Computed values

Formula & Symmetry & Case & Method & Remark & Result & experimental value \\
\hline
BiNaO$_2$ (001) surface & C2/c, #15 & 9.6 Å film & DFT (PBE) & - & mean distance to the nearest neighbour 2.186 Å; distance between the film's outermost nuclei 7.412 Å; shortest distance between two atoms 2.051 Å & - \\
PdSn4 & Ccce & (110) surface, 8.4 Å film & DFT (PBEsol) & - & surface energy 0.66 J/m2 & - \\
ordered BaZn$_{0.5}$Cd$_{0.5}$OSe & Pm, #6 & - & DFT (PBE) & - & volume 24.1 Å³/atom & - \\
CsKS & F-43m & - & HSE06@PBE & - & calculated smallest direct gap 3.625 eV & - \\
AlAuGa (11$\bar{2}$0) surface & R$\bar{3}$m, #166 & 4.3 Å film & DFT (PBE) & - & calculated band gap 0.00 eV & - \\
elpasolite (AlF$_6$K$_2$Na) & - & (110) slab, 5.7 Å film & DFT (PBEsol) & - & surface energy 0.49 J/m2 & - \\
ordered Hg$_{0.75}$Zn$_{0.25}$Se$_{0.5}$Te$_{0.5}$ & P1, #1 & neutral tellurium on the zinc site, 32-atom cell, from the pure elements & PET-OMat-S (machine-learned potential) & - & formation energy 1.82 eV & - \\
HfTiSi2 & P21/m & (010) surface, 9.3 Å film & DFT (LDA) & doubtful: it includes the strain energy of another functional's geometry & surface energy 2.18 J/m2 & - \\
AlCTaTi & P$\bar{3}$m1, #164 & - & DFT (r2SCAN) & - & density of states within about 0.2 eV of the Fermi level 0.261 states/eV per atom & - \\
ordered Zr$_{0.5}$Ti$_{0.5}$Si (010) surface & Pmc2$_1$, #26 & 5.1 Å film & BLYP & - & density of states within about 0.2 eV of the Fermi level 1.174 states/eV per atom & - \\
rhombohedral LaGaO3 & R-3c & - & PBE+D3 & - & volume 12.1 Å³/atom & volume 11.91 Å³/atom (diffraction) \\
ordered Sn$_{0.5}$Ge$_{0.5}$O$_2$ & Cmmm, #65 & neutral fluorine interstitial defect, 24-atom cell, from the pure elements & AM05 & doubtful: it includes the strain energy of another functional's geometry & formation energy 1.42 eV & - \\
HfZrO4 & P-4m2 & neutral Zr-on-Hf antisite, 24-atom cell, from the pure elements & MACE-MPA-0 (machine-learned potential) & - & formation energy 0.59 eV & - \\
ordered Sn$_{0.5}$Ge$_{0.5}$Se$_{1.5}$S$_{0.5}$ & Pm, #6 & - & r2SCAN+D3(BJ) & doubtful: the gap is so narrow that the bands may be inverted & mean electron effective mass 0.28 m_e & - \\
Al$_2$As$_5$In$_4$P & Cm, #8 & - & DFT (PBE) & - & formation energy -0.33 eV/atom & - \\
MoN$_2$Ti$_3$ (100) surface & Imm2, #44 & 6.2 Å film & DFT (r2SCAN) & - & surface energy 1.98 J/m2 & - \\
Fe$_2$O$_6$RuSc & R3, #146 & neutral vacant oxygen site (site 2 of 2), 40-atom cell, from the pure elements & DFT (PBE) & doubtful & formation energy 3.80 eV & - \\
SnSb2S2Te2 & R3m & sheet, 1 layer & rev-vdW-DF2 & doubtful & electron affinity 4.32 eV & - \\
Ca$_4$Ge$_4$Mg$_3$Pb & P$\bar{4}$3m, #215 & - & SevenNet-l3i5 (machine-learned potential) & - & volume 26.7 Å³/atom & - \\
β-GaS & P63/mmc & sheet, 4 layers & PBE+D3(BJ) & - & cleavage energy 0.29 J/m2 & - \\
ordered Sn$_{0.5}$Ge$_{0.5}$C & P2$_1$/m, #11 & - & rev-vdW-DF2 & doubtful: it includes the strain energy of another functional's geometry & energy of mixing from GeC and SnC in the R-3m structure 31.89 meV/atom & - \\
C$_2$Hf$_4$N$_3$Ti & Cm, #8 & neutral titanium on the hafnium site (site 3 of 4), 30-atom cell, from the pure elements & SevenNet-0 (machine-learned potential) & - & formation energy 0.23 eV & - \\
AgCuTi$_2$ & P4mm, #99 & - & EAM (force field) & doubtful: it relaxed to a cell whose proportions differ from the given one's by over 8% & lowest optical phonon at the zone centre (negative if imaginary) 128.8 cm⁻¹ & - \\
ordered Hf$_{0.5}$Ti$_{0.5}$N (110) surface & P4/mmm, #123 & 8.8 Å film & DFT (PBEsol) & - & surface energy 1.60 J/m2 & - \\